Computed values

1. Ba2SrTi3O9 (Pmm2, #25), under +4.5% shear between [100] and [001]: SevenNet-0 (machine-learned potential) (remark: doubtful: the cells may differ in a second way, such as a distortion that only some of them made, so their differences needn't come from the stated change) total energy per atom referenced to zero strain 6.092 meV per atom, stress in shear 3.527 GPa
2. ScTaGeO (P-6m2, #187): MACE-MPA-0 (machine-learned potential) bulk modulus B0 152 GPa
3. WPtS2Se2, two-dimensional crystal: HSE03 calculated band-gap energy 0.00 eV
4. GaAlPSb (P3m1, #156): r²SCAN calculated Eg (direct) 0.693 eV
5. FeScO3 (R32, #155): AM05 calculated band-gap energy 0.90 eV
6. Cu2TlSe2 (I4/mmm), +2.4% biaxial strain in the (100) plane: PBE density of electronic states g(E) within roughly 0.2 eV on either side of the Fermi level 0.484 states/eV per atom, total energy per atom referenced to zero strain 4.528 meV per atom, mean biaxial stress (tension positive) 1.437 GPa
7. Tl2O, sheet, -1.5% biaxial strain in its plane: PBEsol calculated Eg (direct) 0.656 eV
8. thortveitite-type Mg2As2O7 (C2/m, #12), under biaxial strain of -1% in the (001) plane: PBE0@PBE calculated Eg (direct) 5.735 eV
9. Co3Pd2Ni2 (R3m, #160), under biaxial strain of +1.6% in the (0001) plane: PET-OMat-S (machine-learned potential) total energy per atom referenced to zero strain 7.130 meV per atom, mean biaxial stress (tension positive) 5.590 GPa
10. ordered GeS0.5Se1.5 (C2, #5), under biaxial strain of -1.2% in the (001) plane: PBEsol hole conductivity effective mass (directional harmonic mean) 0.441 mₑ, total energy per atom referenced to zero strain 0.974 meV per atom, mean biaxial stress (tension positive) -0.459 GPa
11. HfGeSi2O8 (Pm): SevenNet-0 (machine-learned potential) shear modulus (VRH average) 129.8 GPa, Hill Young's modulus EH 331.5 GPa
12. PbTiO4 (Cmmm, #65): HSE06 calculated Eg (direct) 2.431 eV
13. Al3N2P (P3m1): PBEsol C33 320.4 GPa, C44 47.33 GPa, directionally averaged bare plasma frequency 3.017 eV, ωp (basal plane) 3.255 eV, intraband plasma frequency ωp (E ∥ c) 2.474 eV, ρ0λ averaged over transport directions 32.33 10⁻¹⁶ Ω m²
14. YbC6 (P6_3/mmc, #194), under biaxial strain of -2.25% in the (0001) plane: PBEsol lattice parameter a 4.227 Å, average nearest-neighbor distance 1.584 Å [observed: unstrained YbC6 (P63/mmc): a = 4.32, c = 9.147 Å (first-stage graphite intercalation compound, X-ray diffraction)]
15. LiBSe2 (Cm, #8): PBEsol softest optical mode frequency at q = 0 (negative if unstable) 51.73 cm^-1
16. Hf4TiCN4 (R3m, #160): SevenNet-l3i5 (machine-learned potential) C44 145.8 GPa, VRH Poisson's ratio 0.277, longitudinal wave speed cL in a polycrystal 5.855 km s⁻¹, S-wave velocity of the polycrystalline material 3.251 km s⁻¹, elastic Debye temperature θD 478.2 K [observed: Hf4TiCN4 (alloy, Fm-3m): Poisson's ratio = 0.25 (sound velocity)]
17. YAlO3 (R32, #155): PBE shear modulus (VRH average) 73.45 GPa, Hill Young's modulus EH 192.8 GPa, C11 302.5 GPa, C12 145.2 GPa, C13 111.7 GPa
18. BaTi2O5 (C2), -3.6% biaxial strain in the (100) plane: PBEsol V/N 12.0 Å³/atom [observed: unstrained BaTi2O5 (C2): volume = 12.70 Å³/atom (293 K, diffraction)]
19. MgFeCr4O8 (Imm2, #44): PBEsol calculated band-gap energy 0.00 eV
20. W2Se3Te (P21/m): HSEsol calculated Eg (direct) 1.493 eV
21. Ga3AlSb4 (R3m), -1% uniaxial strain along [0001]: PET-OMat-S (machine-learned potential) V/N 29.9 Å³/atom
22. W3MoO12 (P4): PBE0@PBE calculated band-gap energy 2.69 eV
23. LaY5Ta2O14 (C2/m, #12): PBEsol calculated band-gap energy 3.50 eV
24. SnGeSi4 (P3m1, #156), +0.75% uniaxial strain parallel to [1-100]: HSE06 (remark: doubtful: the step to a band edge, which was taken from another method's bands, may not hold here) calculated Eg (direct) 0.784 eV